DFT results

magnesium metagermanate (No. 12) | DFT-r2SCAN | bulk elastic modulus 133 GPa [experiment: MgGeO3 (ilmenite, R-3): bulk modulus = 187 GPa (cubic-anvil XRD)]
Mg<sub>5</sub>SiSb<sub>2</sub> (No. 119) | DFT-r2SCAN | bulk elastic modulus 45 GPa
YPt4In2 (I4/mmm) | DFT-r2SCAN | bulk elastic modulus 155 GPa
Ta<sub>4</sub>Nb<sub>2</sub>Mn<sub>7</sub>H<sub>3</sub> (No. 155) | DFT-r2SCAN | bulk elastic modulus 135 GPa
NaCuSn<sub>2</sub>F<sub>10</sub>·2H<sub>2</sub>O (No. 1) | DFT-r2SCAN | bulk elastic modulus 19 GPa
CaMnN2 (Fdd2) | DFT-r2SCAN | bulk elastic modulus 111 GPa
Ba<sub>2</sub>NiIrO<sub>6</sub> (No. 166) | DFT-r2SCAN | bulk elastic modulus 114 GPa
Ca<sub>2</sub>Os<sub>2</sub>O<sub>7</sub> (No. 152) | DFT-r2SCAN | bulk elastic modulus 155 GPa
ThMn2Ga2 (I4/mmm) | DFT-r2SCAN | bulk elastic modulus 92 GPa
ordered Zr<sub>0.5</sub>Ti<sub>0.5</sub>Mn<sub>2</sub> (No. 216) | DFT-PBEsol | bulk elastic modulus 209 GPa
MnRu2 (Cmcm) | DFT-r2SCAN | bulk elastic modulus 218 GPa
CoPd<sub>2</sub>TlH (No. 47) | DFT-r2SCAN | bulk elastic modulus 141 GPa
BaOs<sub>2</sub>O<sub>6</sub> (No. 225) | DFT-r2SCAN | bulk elastic modulus 219 GPa
SrLaFeMoO<sub>6</sub> (No. 11) | r2SCAN+U | bulk elastic modulus 172 GPa
Al<sub>2</sub>Te<sub>5</sub> (No. 12) | r2SCAN+rVV10 | bulk elastic modulus 20 GPa
Ca<sub>2</sub>FeNbO<sub>6</sub> (No. 1) | DFT-r2SCAN | bulk elastic modulus 163 GPa
divanadium trioxide (No. 33) | r2SCAN+U | bulk elastic modulus 189 GPa [experiment: V2O3 (α-Al2O3 type (trigonal), R-3c): bulk modulus = 165.79 GPa (single crystal, 273 K, isothermal, Hill average, ultrasonic pulse)]
Ti3VN4 (P63/mmc) | DFT-r2SCAN | bulk elastic modulus 275 GPa
CrVO4-type aluminium orthophosphate | DFT-r2SCAN | bulk elastic modulus 135 GPa [experiment: bulk modulus = 118 GPa]
Tl8BaSnTe6 (I4/m) | r2SCAN+rVV10 | bulk elastic modulus 26 GPa
Y<sub>4</sub>Fe<sub>3</sub>CoB<sub>4</sub> (No. 111) | DFT-r2SCAN | bulk elastic modulus 89 GPa
TiFeBe<sub>4</sub> (No. 186) | DFT-r2SCAN | bulk elastic modulus 130 GPa
BaGe<sub>2</sub>P<sub>2</sub> (No. 105) | DFT-r2SCAN | bulk elastic modulus 54 GPa
Na<sub>2</sub>HgSn (No. 63) | DFT-r2SCAN | bulk elastic modulus 20 GPa
Fe<sub>3</sub>CoAl<sub>4</sub> (No. 123) | DFT-r2SCAN | bulk elastic modulus 146 GPa
Ba<sub>2</sub>Fe<sub>3</sub>IrAs<sub>4</sub> (No. 21) | DFT-PBEsol | bulk elastic modulus 88 GPa
Hf<sub>2</sub>Co<sub>3</sub>IrIn<sub>2</sub> (No. 224) | DFT-r2SCAN | bulk elastic modulus 162 GPa
TiWN<sub>2</sub> (No. 187) | DFT-r2SCAN | bulk elastic modulus 335 GPa
KSbS<sub>2</sub> (No. 15) | r2SCAN+rVV10 | bulk elastic modulus 21 GPa
Cu<sub>4</sub>MnFeO<sub>6</sub> (No. 8) | r2SCAN+U | bulk elastic modulus 124 GPa
Cs<sub>3</sub>Ba<sub>2</sub>SrBi<sub>3</sub> (No. 38) | r2SCAN+rVV10 | bulk elastic modulus 18 GPa
CeTh2P2N2 (R-3m) | DFT-r2SCAN | bulk elastic modulus 112 GPa